We ran rev-vdW-DF2 on alpha-CdSO4 and found that its volume is 12.4 Å³ per atom. Experiment gives it a volume of 12.12 Å³/atom (diffraction). We ran r2SCAN on Hf2AlN MAX phase and found that its volume is 15.6 Å³ per atom. We ran r2SCAN on B2 Ni1 Ti2 in Cmmm and found that its volume is 10.5 Å³ per atom. We ran r2SCAN on W2MnB2 in P4/mbm and found that its volume is 10.6 Å³ per atom. Experiment gives it a volume of 10.58 Å³/atom (diffraction).